Calculated properties

According to DFT-PBE, CoSbO4 [I-4m2] (+1.6% biaxial strain in the (100) plane, other dimensions held) has a density of states N(E) averaged over approximately EF ± 0.2 eV of 0.387 states/eV per atom, a spin polarisation in the vicinity of the Fermi level of -52.61 %, an energy relative to the unstrained structure of 6.208 meV per atom and an average in-plane stress (tensile positive) of 5.287 GPa.
According to PBE+U, TmGdMnB2 [Pnma] has a lattice parameter a of 6.473 Å, a b-axis lattice constant of 5.173 Å and a c of 10.34 Å.
At the MACE-MPA-0 (machine-learned potential) level, Pt3Pd3Sb2 [I-4m2] shows an enthalpy of formation of -0.31 eV/atom.
According to DFT-PBEsol, HfMoO5 [Pmn21] (external pressure of 2 GPa) has a volume of 13.9 Å³/atom.
According to optB88-vdW, Sr2N [R-3m] has a density of states N(E) averaged over approximately EF ± 0.2 eV of 0.340 states/eV per atom and a mean Fermi speed of 4.460 10⁵ m/s.
At the DFT-r2SCAN level, Ba2TaRuO6 [P4/mmm] (ε_[100] = -1%, uniaxial) shows a c of 8.126 Å, a volumetric mass density of 8.106 g cm⁻³, a mean nearest-neighbor separation of 2.149 Å, a shortest Ta nearest-neighbour distance of 1.961 Å, a largest Ta–ligand distance in the first coordination shell of 2.042 Å and a strain averaged over the two transverse directions of 0.256 %.
At the DFT-PBEsol level, Au2In3Sn [R3m] (ε_[1-100] = +1%, uniaxial) shows a density of states N(E) averaged over approximately EF ± 0.2 eV of 0.357 states/eV per atom, an energy relative to the unstrained structure of 0.393 meV per atom and a uniaxial stress (tension positive) of 0.515 GPa.
At the PET-MAD-S 1.6 (machine-learned potential) level, β-Ge3N4 [P63/m] shows an elastic stiffness c44 of 71.70 GPa, a Voigt-Reuss-Hill Poisson ratio ν_VRH of 0.314, an empirical Vickers hardness estimate of 12.27 GPa, a vL (polycrystal) of 7.529 km/s, a S-wave velocity of the polycrystalline material of 3.922 km/s and an elastic-constant Debye temperature TD of 566.0 K. In experiments on Ge3N4 (γ, spinel, Fd-3m), the Vickers hardness is 28 GPa.
According to DFT-PBEsol, SrSe2 [I4/mcm] (on the lattice of SrS2) has a B0 of 86 GPa.
According to DFT-PBEsol, TaMo3As4 [P-6m2] (remark: doubtful: it includes the strain energy of another functional's geometry) has a total energy with respect to the Pmm2-ordered phase of -11.25 meV per atom.
According to RPBE, AgAl [Pmmn] (-1.2% equibiaxial strain in (010)) has a volume of 17.2 Å³/atom. As measured, unstrained AgAl (R-3m) has a volume of 17.18 Å³/atom (diffraction).
According to PBEsol+D3(BJ), zinc-blende AlP has a directionally averaged hole effective mass (harmonic mean) of 0.349 m_0.
At the DFT-PBE level, ordered VNiSn0.25Si0.75 [P-43m] (ε_[111] = -0.8%, uniaxial) shows a magnetization M of 0.33 μB/atom.
According to DFT-r2SCAN, stishovite (SiO2) [P42/mnm] (external pressure of 2 GPa) has a calculated minimum direct energy gap of 6.168 eV. As measured, SiO2 (P42/mnm) at ambient pressure has an optical gap of 8.75 eV (single crystal, 290 K, optical absorption threshold).
According to DFT-PBE, TlSbHf2O6 [Amm2] has a calculated energy gap of 2.66 eV.
At the DFT-r2SCAN level, ordered Ge0.2Si0.8C [R3m] (remark: doubtful: it includes the strain energy of another functional's geometry) shows an enthalpy of formation of -0.21 eV/atom.
At the r²SCAN+rVV10 level, RuCu [P3m1] shows a density of states N(E) averaged over approximately EF ± 0.2 eV of 1.023 states/eV per atom.
According to LDA+U, spinel MnRh2O4 has a maximum local spin moment of 4.469 μ_B.
According to DFT-PBE, VZr2TaSi4 [Pmm2] has a density of states N(E) averaged over approximately EF ± 0.2 eV of 0.660 states/eV per atom.
At the vdW-DF-cx level, Li2TaSbO6 [R3] (external pressure of 9 GPa) shows a volume of 10.1 Å³/atom.
According to DFT-r2SCAN, BaMn2F7 [C2/c] has a maximum local spin moment of 4.210 μ_B.
According to PW91, a 2D form of MgBr2 has a calculated energy gap of 4.77 eV.
According to DFT-PBEsol, NiAs-type VP [P63/mmc] has a density of states N(E) averaged over approximately EF ± 0.4 eV of 0.607 states/eV per atom.
According to DFT-PBE, normal spinel MgGa2O4 has a volume of 10.8 Å³/atom.